Simulation summary

Q: What does HSE06 hybrid DFT give for kesterite Cu₂S₄SiZn?
A: The theoretical Eg^dir is 2.98 eV, the mass density is 3.95 g cm⁻³ and the energy relative to the most stable decomposition products is -26 meV/atom.
Experimentally, Cu2S4SiZn (wurtz-stannite, Pmn21) has a smallest direct gap of 3.32 eV (300 K). Experimentally, Cu2S4SiZn (α, orthorhombic) has a density of 3.94 g/cm³ (experimental density).

Q: What does HSE06 hybrid DFT give for AsSr₂Te₄Tl (space group Cm)?
A: The theoretical Eg^dir is 1.29 eV and the theoretical Eg (with SOC) is 1.12 eV.

Task: estimate the r²SCAN+rVV10 result for BeClN₃ (space group Pmma).
Answer: magnetic moment per atom 0.00 Bohr magnetons per atom

Task: estimate the r2SCAN meta-GGA result for Li6TiSi2O9 (space group Cmc21).
Answer: mass density 2.64 g cm⁻³ and energy relative to the most stable decomposition products 30 meV/atom

Q: What does r²SCAN+rVV10 give for the thorium aluminum hydride Th₂AlH₄ (space group I4/mcm)?
A: The mass density is 8.73 g cm⁻³, the energy relative to the most stable decomposition products is 39 meV/atom, the energy of cohesion is 4.21 eV per atom and the Fermi-level density of states is 0.21 per eV per atom.

Q: What does r²SCAN+rVV10 give for Sn2P2Se6 (space group P21/c)?
A: The theoretical E_gap is 1.36 eV.
In the lab, it shows a band gap of 1.73 eV (single crystal).

Task: estimate the r2SCAN meta-GGA result for As₂O₆Pd (space group P3̄1m).
Answer: heat of formation -1.09 eV per atom

Q: What does r²SCAN+rVV10 give for Na₂PbSn intermetallic (space group R3m)?
A: The mass density is 5.05 g cm⁻³, the energy relative to the most stable decomposition products is 80 meV/atom, the energy of cohesion is 2.38 eV per atom and the Fermi-level density of states is 0.17 per eV per atom.

Task: estimate the r²SCAN+rVV10 result for LaAg₂In intermetallic (space group Fm3̄m).
Answer: mean atomic volume 22.9 Å³/atom
Experimentally, LaAg2In (Fm-3m) has a volume of 22.90 Å³/atom (diffraction).

Task: estimate the r²SCAN+rVV10 result for KNaSbF7 (space group P3).
Answer: heat of formation -2.71 eV per atom

Task: estimate the DD-r²SCANH with spin-orbit coupling result for GeI₂ (space group Pnma).
Answer: smallest vertical gap relative to the band gap Eg, both from DD-r2SCANH 0.05 eV

Task: estimate the HSE06 hybrid DFT result for the palladium molybdenum oxide PdMo₂O₇ (space group C2).
Answer: mean atomic volume 23.3 Å³/atom

Task: estimate the HSE06 hybrid DFT result for FeIn2GaSe4 (space group P1).
Answer: theoretical Eg^dir 1.15 eV

Q: What does r2SCAN meta-GGA give for the (112̄2) surface of calciotantite (CaO₁₁Ta₄)?
A: The γ_surf is 1.31 J m-2.

Task: estimate the r²SCAN+rVV10 result for Tl3VO4 (space group P63).
Answer: heat of formation -1.69 eV per atom

Q: What does r²SCAN+rVV10 give for Hg2NbCl7 (space group I-4m2)?
A: The heat of formation is -1.19 eV per atom.

Q: What does r²SCAN+rVV10 give for HILu (space group R3̄m)?
A: The magnetic moment per atom is 0.00 Bohr magnetons per atom.

Task: estimate the r²SCAN+rVV10 result for the lithium barium bismuth bromide LiBaBi₂Br (space group P4/nmm).
Answer: heat of formation -1.17 eV per atom

Q: What does DFT-LDA give for β-AlB₄Lu?
A: The TDDFT absorption depth at 30.4 nm is 15.3 nm, the TDDFT absorption depth at 58.4 nm is 14.1 nm, the 30.4 nm reflectivity calculated with time-dependent DFT is 1.9 % and the 58.4 nm reflectivity calculated with time-dependent DFT is 22.3 %.

Task: estimate the r²SCAN+rVV10 result for Br₂ITl₃ (space group Cmcm).
Answer: heat of formation -0.86 eV per atom

Task: estimate the r2SCAN meta-GGA result for the potassium tin arsenide KSnAs (space group P6₃mc).
Answer: mean atomic volume 31.7 Å³/atom
Experiment gives it a volume of 31.13 Å³/atom (diffraction).

Q: What does r2SCAN meta-GGA give for LaIrSi (space group I41md)?
A: The heat of formation is -1.03 eV per atom.

Q: What does r²SCAN+rVV10 give for the sodium beryllium arsenide NaBe₂As₂ (space group P3̄m1)?
A: The heat of formation is -0.36 eV per atom.

Q: What does r²SCAN+rVV10 give for NaLi4Sb4 (space group Immm)?
A: The heat of formation is -0.47 eV per atom.